Compound, Symmetry, System, experimental value, Theory, Result
monoclinic HfO2, P21/c, at 4 GPa, "HfO2 (monoclinic, P21/c) at ambient pressure: smallest direct gap = 5.61 eV (powder, 300 K, diffuse reflectance)", r²SCAN, calculated smallest direct gap 4.750 eV
MgCN2, R-3m, +2.25% biaxial strain in the (0001) plane, "unstrained MgCN2 (R-3m): a = 3.273, c = 14.128 Å (powder X-ray diffraction)", HSE06, lattice constant a 3.344 Å; lattice constant c 14.01 Å; density 2.363 g/cm³; mean distance to the nearest neighbour 1.474 Å; shortest distance from N to its first shell of neighbours 1.223 Å; longest distance from N to its first shell of neighbours 1.223 Å